When P(Te) (site 2 of 4) in a sheet of ordered W₀.₅Mo₀.₅Te₂ (12.5% P) is calculated with DFT-PBEsol, the height between the outermost atoms is 4.184 Å, the mean distance from the doped site to its 3 nearest neighbours is 2.435 Å and the change in area per atom is -3.483 %.
When fluorite-type PtAl₂(110) surface in Fm3̄m (12.5 Å film) is calculated with DFT-r2SCAN, the surface energy is 1.50 J/m².
When an isolated sheet of rhombohedral WS₂ (3 layers) is calculated with DFT-PBEsol (remark: doubtful), the ionization potential is 5.29 eV. Experiment gives WS2 (R3m) an ionisation energy of 5.74 eV (film, 1 layer).
We ran DFT-r2SCAN on ordered In₀.₅Ga₀.₅As(100) surface in Pmn2₁ (8.3 Å film) and found that its mean distance to the nearest neighbour is 2.479 Å, its distance between the film's outermost nuclei is 6.948 Å and its shortest distance between two atoms is 2.406 Å.
When C3 Ge1 Si3 Sn1 in Cm is calculated with DFT (LDA), the density of states within about 0.4 eV of the Fermi level is 0.120 states/eV per atom.
When a (110) film of HfCd (about 9 Å thick ({100} on the underlying cubic axes), with Ga for the outermost Cd) is calculated with DFT-r2SCAN, the density of states within about 0.2 eV of the Fermi level is 0.753 states/eV per atom.
When emplectite CuBiS₂(100) surface (15.4 Å film) is calculated with PBEsol+D3, the ionization potential is 4.53 eV.
We ran DFT-PBE on AuCuCd2Pb2 in F222 and found that its lattice constant a is 5.367 Å, its lattice constant b is 10.12 Å, its lattice constant c is 10.22 Å, its density is 10.77 g/cm³, its mean distance to the nearest neighbour is 2.905 Å and its shortest distance between two atoms is 2.683 Å.
We ran rev-vdW-DF2 on Ag1 Al2 Cu1 in P4mm and found that its lattice constant a is 2.814 Å and its lattice constant c is 7.698 Å.
When Al2 La1 O6 Y1 in I4̄2m is calculated with DFT-PBEsol, the volume is 10.4 Å³ per atom.
We ran PBE+rVV10L on a sheet of WSeTe in P-3m1 (4 layers) and found that its ionization potential is 4.12 eV.
When ordered ZrW₀.₅Mo₀.₅Al₆ in Pmmm is calculated with MACE-MPA-0 (machine-learned potential), the volume is 15.8 Å³ per atom.
When Ga1 In5 Se3 Te3 in Cm is calculated with PBE0@PBE, the calculated smallest direct gap is 1.623 eV.
When ordered Hf₀.₅Ti₀.₅O₂(010) surface in P2₁/m (3.6 Å film) is calculated with DFT-PBE, the surface energy is 0.44 J/m².
When an isolated sheet of Bi2 Ge1 Te4 in R3m (1 layer) is calculated with rev-vdW-DF2 (remark: doubtful), the electron affinity is 5.03 eV.
We ran LAK on Cu3 K1 S2(100) surface in C2/m (13.2 Å film) (remark: doubtful: it includes the strain energy of another functional's geometry) and found that its surface energy is 0.43 J/m².
When As(Se) (site 2 of 3) in ordered MoS₀.₅Se₁.₅ in P3m1 (1 in 12) is calculated with PBE+D3(BJ), the calculated widest gap near the Fermi level is 0.334 eV and the calculated gap between filled and empty levels is 0.000 eV.
When Zn(Pt) (6-fold site) in Ba1 Pt5 in P6/mmm (3.33% Zn) is calculated with DFT-PBE, the lattice constant a is 5.611 Å, the lattice constant c is 4.340 Å, the mean distance from the doped site to its 6 nearest neighbours is 2.691 Å and the change in volume per atom is -0.127 %.
We ran DFT-PBE on Ga3Al3As3Bi2Sb in Cm and found that its shortest distance between two atoms is 2.508 Å.
When In5GaAl2P8 in Amm2 is calculated with PET-OMat-S (machine-learned potential), the volume is 24.2 Å³ per atom.
We ran DFT-PBEsol on F(O) in Föppl-structure LiO (1 in 16) and found that its net spin moment of the cell is 0.989 μB and its largest spin moment on one atom is 0.167 μB.
When Na2 O3 Te1 in P3̄ is calculated with DFT-r2SCAN, the energy of formation is -1.63 eV per atom. In the lab, Na2 O3 Te1 (P21/c) shows a formation enthalpy of -1003 kJ/mol, or -1.733 eV/atom.
When Au1 Bi1 Cu1 Sn1(112̄0) surface in P3m1 (8.9 Å film) is calculated with DFT-r2SCAN, the density of states within about 0.2 eV of the Fermi level is 0.436 states/eV per atom.
When Sb(Se) (site 7 of 7) in Ba1 Ga4 Se7 in Pc (1 in 14) is calculated with HSE06+D3(BJ), the calculated widest gap near the Fermi level is 1.192 eV and the calculated gap between filled and empty levels is 0.000 eV. As measured, undoped Ba1 Ga4 Se7 (Pc) has a band gap of 2.64 eV.
When ordered Sn₀.₂₅Si₀.₅Ge₀.₂₅ in Fmm2 is calculated with PET-OMAD-S (machine-learned potential), the bulk modulus is 61 GPa.
When marcasite FeTe2 in Pnnm is calculated with DFT-PBEsol, the density of states within about 0.2 eV of the Fermi level is 0.113 states/eV per atom.
When Fe1 La1 Si1(100) surface in P4/nmm (6.1 Å film) is calculated with DFT-PBE (remark: doubtful), the work function is 2.36 eV. As measured, Fe1 La1 Si1 (P4/nmm) has a work function of 3.2 eV (powder).
We ran DFT-PBEsol on orthorhombic tridymite (SiO2) in C2221 and found that its energy of formation is -2.88 eV per atom. Experimentally, SiO2 (amorphous) has a formation enthalpy of -903.49 kJ/mol (298.15 K).
We ran LAK on Pb3 S2 Se1(110) surface in I4/mmm (6.0 Å film) (remark: doubtful: it includes the strain energy of another functional's geometry) and found that its surface energy is 0.13 J/m².
When a (0001) film of ScCd3 (about 7 Å thick, with Mg for the outermost Cd) is calculated with DFT-PBE, the work function is 3.87 eV.
We ran DFT-PBE on a neutral Al vacancy in ScAlSb2 in R3m (28-atom cell) and found that its mean outward shift of the defect site's first shell of neighbours is -0.103 Å and its largest shift of a host atom is 0.638 Å.
We ran DFT-r2SCAN on Te(P) in Al1 P1 in Imm2 (under +0.8% of biaxial strain in the (110) plane, 1 in 16) (remark: doubtful) and found that its net spin moment of the cell is 0.002 μB and its largest spin moment on one atom is 0.000 μB.